Computed values

formula  symmetry  system  functional  remark  result  observed
orthorhombic In₄Al₂P₃As₃  Pmm2, #25  -3% equibiaxial strain in (001)  PBE  -  theoretical smallest direct gap 0.721 eV  -
orthorhombic CoNiCuAl₃  Cmcm, #63  -  r²SCAN  -  lattice constant a 4.134 Å; length of lattice vector b 8.449 Å; cell length c 8.364 Å; density ρ 5.959 g/cc; average nearest-neighbor distance 2.434 Å; shortest Co nearest-neighbour distance 2.412 Å  -
orthorhombic RuCo₂Si₆  Immm, #71  -  PBEsol  -  formation energy -0.49 eV/atom  -
trigonal In₃P₂Sb  P3m1, #156  -  r2SCAN+rVV10  doubtful: it includes the strain energy of another functional's geometry  formation energy -0.24 eV/atom  -
tetragonal MnCo₄Ni₃  P4̄m2, #115  -  PBEsol  -  lattice constant a 3.506 Å; cell length c 6.904 Å; density ρ 9.135 g/cc; average nearest-neighbor distance 2.433 Å; shortest Co nearest-neighbour distance 2.406 Å; maximum distance from Co to its first-shell neighbors 2.515 Å  -
orthorhombic TaTi₂Co₆  C222, #21  -  revTPSS  doubtful: it includes the strain energy of another functional's geometry  formation energy -0.11 eV/atom  -
MoSSe  -  two-dimensional (2D) nanosheet, ε_biax = +4.8% in plane  PBEsol  -  average nearest-neighbor distance 2.465 Å; separation of the outermost nuclei along the surface normal 3.329 Å; shortest Mo nearest-neighbour distance 2.422 Å; maximum distance from Mo to its first-shell neighbors 2.554 Å  -
orthorhombic Fe₂Co₃Pt  Cmmm, #65  -1% equibiaxial strain in (001)  PBE  -  near-Fermi-level density of states (DOS, window half-width ≈ 0.2 eV) 0.898 states/eV per atom; DOS spin polarization near E_F -66.03 %; maximum local spin moment 2.798 Bohr magnetons; elastic strain energy 1.502 meV/atom; mean in-plane stress σ_∥ (positive = tensile) -1.647 GPa  -
tetragonal Hf₅TiN₆  P4/mmm, #123  under uniaxial strain of -1% in the [100] direction  PET-OMAD-S (machine-learned potential)  -  elastic strain energy 1.261 meV/atom; applied uniaxial stress (σ > 0 for tension) -3.626 GPa  -
trigonal SnNCl  P3m1, #156  under uniaxial strain of -1% in the [11̄00] direction  GLLB-SC  -  theoretical smallest direct gap 2.274 eV  -
orthorhombic TaNb₅As₂P₄  Imm2, #44  under uniaxial strain of -1% in the [001] direction  PBEsol  -  maximum distance from Ta to its first-shell neighbors 2.542 Å; ⟨ε_⊥⟩ 0.266 %  -
rutile ZnF₂  -  +0.8% equibiaxial strain in (001)  PBE  -  electron band mass 0.43 mₑ  -
monoclinic ordered Sc₀.₇₅Al₀.₂₅N  C2/m, #12  -  PBEsol  -  theoretical VBM–CBM gap 0.22 eV  -
ZrSe2  P-3m1  -  LDA  -  modulus of rigidity (Hill average) 26.27 GPa; polycrystalline Young's modulus (Hill) 63.62 GPa; single-crystal elastic constant C11 117.8 GPa; single-crystal elastic constant C12 23.85 GPa; single-crystal elastic constant C13 9.54 GPa; single-crystal elastic constant C33 46.27 GPa  -
Pd4GeSn  P-6m2  -  MACE-MPA-0 (machine-learned potential)  -  lowest zone-centre optic mode frequency (negative when imaginary) -47.53 cm^-1  -
GaIn2BN4  Pm  -  PBEsol  -  theoretical smallest direct gap 0.432 eV  -
monoclinic ordered In₀.₇₅Ga₀.₂₅P  Cm, #8  (001)-plane biaxial strain: +1.5%, cell clamped out of plane  PBE  -  theoretical VBM–CBM gap 0.34 eV  In0.75Ga0.25P (P63mc): band gap = 1.6 eV (nanostructure, 10 K, photoluminescence assigned to band-to-band emission)
tetragonal Ta₂WRu  P4/mmm, #123  +3% [110] uniaxial strain, lateral dimensions fixed  PBEsol  without LO-TO splitting  highest Γ-point phonon frequency 204 cm^-1  -
trigonal GaB₂N₂As  P3m1, #156  -  PBEsol  -  formation energy -0.13 eV/atom  -
B2NAs  C2/m  -  GFN1-xTB (tight binding)  -  average volume per atom 10.2 Å3/atom  -
trigonal Ga₂NP  P3m1, #156  -1% equibiaxial strain in (0001)  MACE-MPA-0 (machine-learned potential)  -  elastic strain energy 1.310 meV/atom; mean in-plane stress σ_∥ (positive = tensile) -1.306 GPa  -
GaGeInO4  R3m  -  PBEsol  without LO-TO splitting  highest Γ-point phonon frequency 659 cm^-1  -
GaS  P63mc  -  PET-OMat-S+D3(BJ) (machine-learned potential)  -  average volume per atom 21.4 Å3/atom  GaS (P63/mmc): volume = 21.57 Å³/atom (diffraction)
orthorhombic Pd₃Ag₃Sn₂  Pmm2, #25  -  SevenNet-l3i5 (machine-learned potential)  -  average volume per atom 17.7 Å3/atom  -
tetragonal K₂TaNbO₆  P4mm, #99  -1% equibiaxial strain in (001)  vdW-DF-C09  -  elastic strain energy 3.640 meV/atom; mean in-plane stress σ_∥ (positive = tensile) -4.563 GPa  -
monoclinic B₅NP₄  Cm, #8  under uniaxial strain of -2% in the [010] direction  PET-OMat-S (machine-learned potential)  -  elastic strain energy 4.911 meV/atom; applied uniaxial stress (σ > 0 for tension) -7.655 GPa  -
orthorhombic AlB₆N₆As  Fmm2, #42  -  PBE+D3(BJ)  -  average volume per atom 10.8 Å3/atom  -
tetragonal Sn₂GeSiO₈  I4̄, #82  -  PBE  -  formation energy -1.76 eV/atom  -
orthorhombic Ge₂InGa₃S₈  C222, #21  -  PBEsol  -  near-Fermi-level density of states (DOS, window half-width ≈ 0.4 eV) 0.247 states/eV per atom  -
hexagonal ScCo₃B₂  P6/mmm, #191  +1.5% equibiaxial strain in (112̄0)  PBE  -  near-Fermi-level density of states (DOS, window half-width ≈ 0.2 eV) 0.593 states/eV per atom; elastic strain energy 6.299 meV/atom; mean in-plane stress σ_∥ (positive = tensile) 6.306 GPa  -
cubic RbOs₂O₆  Fd3̄m, #227  -  LDA  doubtful: it includes the strain energy of another functional's geometry  formation energy -1.55 eV/atom  -
ZnSeO₄  -  two-dimensional (2D) nanosheet  HSE06@PBE  -  theoretical smallest direct gap 3.675 eV  -